1. YCuAl (C2/m), on the lattice of YCuZn: r2SCAN average DOS within approximately ±0.2 eV of the Fermi level 0.581 states/eV per atom, isotropically averaged Drude plasma energy 4.154 eV, direction-averaged ρλ 13.40 10⁻¹⁶ Ω m²
2. CuO$_{2}$P (I-42d): r2SCAN+D3(BJ)-ATM average DOS within approximately ±0.2 eV of the Fermi level 0.378 states/eV per atom
3. AgSnZnZr (Pmmm), at the lattice parameters of MgZrZnSn: r2SCAN+D3(BJ)-ATM average DOS within approximately ±0.2 eV of the Fermi level 0.335 states/eV per atom, average v$_{F}$ 6.609 10⁵ m/s
4. IrNiSr$_{2}$ (R3m): optB88-vdW average DOS within approximately ±0.2 eV of the Fermi level 1.215 states/eV per atom, average v$_{F}$ 2.156 10⁵ m/s
5. ZrTe (P-6m2), +0.8% biaxial strain in the (10-10) plane: PBEsol average DOS within approximately ±0.2 eV of the Fermi level 0.139 states/eV per atom, elastic strain energy 1.649 meV per atom, half-trace of the in-plane stress tensor (compression negative) 1.468 GPa, average v$_{F}$ 2.556 10⁵ m/s
6. B2 RuV (Pm-3m), +3% (110) biaxial strain, out-of-plane dimension fixed: PBEsol average DOS within approximately ±0.2 eV of the Fermi level 1.807 states/eV per atom, average v$_{F}$ 2.712 10⁵ m/s, elastic strain energy 41.95 meV per atom, half-trace of the in-plane stress tensor (compression negative) 15.67 GPa
7. Fe$_{2}$Si$_{2}$Zr (I4/mmm): PBEsol average DOS within approximately ±0.2 eV of the Fermi level 0.763 states/eV per atom
8. Cu$_{2}$TiZn (Fm-3m): PBEsol average DOS within approximately ±0.2 eV of the Fermi level 0.425 states/eV per atom, average v$_{F}$ 4.340 10⁵ m/s, isotropically averaged Drude plasma energy 4.164 eV, direction-averaged ρλ 13.56 10⁻¹⁶ Ω m²
9. CGaMo$_{2}$ MAX phase, +2% (0001) biaxial strain, out-of-plane dimension fixed: TASK average DOS within approximately ±0.2 eV of the Fermi level 0.536 states/eV per atom
10. Ag$_{2}$Rh$_{3}$Sb (P-3m1): PBEsol average DOS within approximately ±0.2 eV of the Fermi level 0.880 states/eV per atom
11. Hf$_{3}$InZn$_{2}$ (P4/mmm): PBEsol average DOS within approximately ±0.2 eV of the Fermi level 0.737 states/eV per atom
12. Si2CGe (Fmm2): LDA average DOS within approximately ±0.2 eV of the Fermi level 0.064 states/eV per atom
13. BaAgGe3 (I4mm): optB88-vdW average DOS within approximately ±0.2 eV of the Fermi level 0.280 states/eV per atom
14. Ni$_{2}$PdPtSi$_{2}$ (P4mm), -1.6% axial strain in the [001] direction: PBEsol average DOS within approximately ±0.2 eV of the Fermi level 0.147 states/eV per atom, isotropically averaged Drude plasma energy 3.639 eV, Drude plasma frequency for light polarized in the basal plane 3.774 eV, c-axis Drude plasma frequency 3.353 eV, direction-averaged ρλ 26.68 10⁻¹⁶ Ω m², in-plane ρλ product 24.70 10⁻¹⁶ Ω m²
15. CaSi$_{2}$Y (Amm2): HSE06 average DOS within approximately ±0.2 eV of the Fermi level 0.441 states/eV per atom, average v$_{F}$ 4.239 10⁵ m/s
16. HfSn$_{2}$Te$_{6}$ (P-3m1), (0001) in-plane biaxial strain of -1%: BEEF-vdW average DOS within approximately ±0.2 eV of the Fermi level 0.360 states/eV per atom, elastic strain energy 1.749 meV per atom, half-trace of the in-plane stress tensor (compression negative) -0.735 GPa
17. rhombohedral FeLaO$_{3}$, (0001) in-plane biaxial strain of +2.4%: vdW-DF-C09 average DOS within approximately ±0.2 eV of the Fermi level 0.584 states/eV per atom, near-E$_{F}$ spin polarization -51.29 %, maximum local spin moment 3.226 Bohr magnetons [experimental value: unstrained FeLaO3 (Pnma): ordered moment 3.77 μB (powder, for Fe, time-of-flight neutron diffraction)]
18. AgCrTe$_{4}$ (P2/m): PBEsol+SOC (remark: not the ground state) average DOS within approximately ±0.2 eV of the Fermi level 0.408 states/eV per atom, maximum local spin moment 2.889 Bohr magnetons, largest orbital moment magnitude on any atom 0.002 Bohr magnetons
19. AuBaIn (P-6m2), at the lattice parameters of BaPdIn: HSE06 average DOS within approximately ±0.2 eV of the Fermi level 0.586 states/eV per atom, average v$_{F}$ 6.294 10⁵ m/s
20. L12 Cu$_{3}$Pd: LDA average DOS within approximately ±0.2 eV of the Fermi level 0.374 states/eV per atom, average v$_{F}$ 7.042 10⁵ m/s
21. Nb (Fd-3m): LDA average DOS within approximately ±0.2 eV of the Fermi level 0.955 states/eV per atom, energy relative to bcc 188.1 meV per atom
22. NTi$_{2}$ (P-3m1): LDA average DOS within approximately ±0.2 eV of the Fermi level 1.050 states/eV per atom, average v$_{F}$ 2.178 10⁵ m/s
23. D022 VNi3 (I4/mmm): TM average DOS within approximately ±0.2 eV of the Fermi level 0.642 states/eV per atom, average v$_{F}$ 2.771 10⁵ m/s
24. Mo$_{2}$NbSi$_{6}$ (C222), (001) in-plane biaxial strain of -2%: r2SCAN+rVV10 average DOS within approximately ±0.2 eV of the Fermi level 0.280 states/eV per atom, elastic strain energy 16.18 meV per atom, half-trace of the in-plane stress tensor (compression negative) -9.944 GPa